Compound; Symmetry; Theory; Result; measured
CuY₃GeSe₇; P6₃, No. 173; r2SCAN shifted to the HSE06 gap; "no(589 nm) 3.13; real part of the refractive index for E ∥ c at 589 nm 3.05"; -
NaGaCr2O8; C2/m; r2SCAN shifted to the HSE06 gap; "refractive index for 589 nm light polarised at an angle of 22° to the a-axis 2.12; refractive index nb at 589 nm 2.17; refractive index at 589 nm at 22° to the c axis 2.18"; -
C₁₄H₁₈Cl₂CrN₂; P1̄, No. 2; r2SCAN+rVV10 shifted to the HSE06 gap; "refractive index at 589 nm for light polarized at 31° to b 1.61; refractive index for 589 nm light polarised at an angle of 50° to the a-axis 1.82; refractive index for 589 nm light polarised at an angle of 46° to the a-axis 1.83"; -
MoWS₄; Cmm2, No. 35; r2SCAN+rVV10 shifted to the HSE06 gap; "real part of the refractive index for E ∥ a at 589 nm 4.49; refractive index nb at 589 nm 3.00; real part of the refractive index for E ∥ c at 589 nm 4.44"; -
SrCeCuSeS2; Cmcm; r2SCAN shifted to the HSE06 gap; "real part of the refractive index for E ∥ a at 589 nm 2.41; refractive index nb at 589 nm 2.30; real part of the refractive index for E ∥ c at 589 nm 2.42"; -
WAc₂NaO₆; R3̄, No. 148; r2SCAN+U shifted to the HSE06 gap; "no(589 nm) 2.00; real part of the refractive index for E ∥ c at 589 nm 1.94"; -
KAuI₄O₁₂; C2, No. 5; r2SCAN shifted to the HSE06 gap; "refractive index nb at 589 nm 1.98; real part of the refractive index for E ∥ a at 589 nm 2.12; RI (λ = 589 nm, ⊥ ab plane) 2.23"; -
AmPbF₇; P2₁, No. 4; r2SCAN shifted to the HSE06 gap; "principal refractive index at 589 nm (axis close to the bc-plane normal) 2.08; refractive index nb at 589 nm 2.44; refractive index at 589 nm at 9° to the c axis 2.48"; -
Na3Tl(NO3)4; R32; r2SCAN shifted to the HSE06 gap; "no(589 nm) 1.77; real part of the refractive index for E ∥ c at 589 nm 1.45"; -
KNH₂SeO₃; P2₁/c, No. 14; r2SCAN+rVV10 shifted to the HSE06 gap; "refractive index at 589 nm at 39° to the c axis 1.62; refractive index for 589 nm light polarised at an angle of 46° to the a-axis 1.66; refractive index nb at 589 nm 1.66"; -
MnB₂H₈; I4₁/acd, No. 142; r2SCAN shifted to the HSE06 gap; "no(589 nm) 1.73; real part of the refractive index for E ∥ c at 589 nm 1.76"; -
Ag₆TeS₂; C2/c, No. 15; r2SCAN shifted to the HSE06 gap; "principal refractive index at 589 nm (axis close to the bc-plane normal) 3.80; refractive index at 589 nm at 5° to the c axis 4.01; refractive index nb at 589 nm 4.20"; -
Mn₃GeI₈; R3̄m, No. 166; r2SCAN+U+rVV10 shifted to the HSE06 gap; "no(589 nm) 2.50; real part of the refractive index for E ∥ c at 589 nm 2.39"; -
NbAg₂RbBr₈; P1̄, No. 2; r2SCAN+rVV10 shifted to the HSE06 gap; "refractive index at 589 nm at 28° to the c axis 2.07; refractive index for 589 nm light polarised at an angle of 53° to the a-axis 2.30; refractive index for 589 nm light polarised at an angle of 39° to the a-axis 2.85"; -
Na4Pa3TaN8; R-3m; r2SCAN shifted to the HSE06 gap; "no(589 nm) 2.79; real part of the refractive index for E ∥ c at 589 nm 2.23"; -
MoCr₃La₂Sr₂O₁₂; C2/m, No. 12; r2SCAN+U shifted to the HSE06 gap; "refractive index nb at 589 nm 2.43; refractive index for 589 nm light polarised at an angle of 29° to the a-axis 2.46; refractive index at 589 nm at 10° to the c axis 2.61"; -
MoWTeSe₃; P3m1, No. 156; r2SCAN+rVV10 shifted to the HSE06 gap; "no(589 nm) 4.57; real part of the refractive index for E ∥ c at 589 nm 3.55"; -
WSe2; P63mc; r2SCAN+rVV10 shifted to the HSE06 gap; "no(589 nm) 4.61; real part of the refractive index for E ∥ c at 589 nm 3.19"; WSe2 (P63/mmc): refractive index = 3.99 (at 1550 nm, in the basal plane, spectroscopic ellipsometry), refractive index = 4.5
PuTl₂RbI₆; R3, No. 146; r2SCAN+rVV10 shifted to the HSE06 gap; "no(589 nm) 2.02; real part of the refractive index for E ∥ c at 589 nm 1.99"; -
Cu₂KCs₃P₂; Pm, No. 6; r2SCAN+rVV10 shifted to the HSE06 gap; "refractive index for 589 nm light polarised at an angle of 27° to the a-axis 2.59; refractive index at 589 nm at 47° to the c axis 2.94; refractive index nb at 589 nm 3.37"; -
Ba6SnGe2; Immm; r2SCAN shifted to the HSE06 gap; "real part of the refractive index for E ∥ a at 589 nm 3.19; refractive index nb at 589 nm 3.76; real part of the refractive index for E ∥ c at 589 nm 3.39"; -
N₈H₂₀P₄O₁₂; P1̄, No. 2; r2SCAN+rVV10 shifted to the HSE06 gap; "refractive index at 589 nm for light polarized at 43° to b 1.54; refractive index at 589 nm at 15° to the c axis 1.56; refractive index for 589 nm light polarised at an angle of 39° to the a-axis 1.57"; -
ScY₃Na₄O₈; R3̄m, No. 166; r2SCAN shifted to the HSE06 gap; "no(589 nm) 1.87; real part of the refractive index for E ∥ c at 589 nm 1.77"; -
MnCa₇N₆; Pbcn, No. 60; r2SCAN shifted to the HSE06 gap; "real part of the refractive index for E ∥ a at 589 nm 2.56; refractive index nb at 589 nm 2.57; real part of the refractive index for E ∥ c at 589 nm 2.40"; -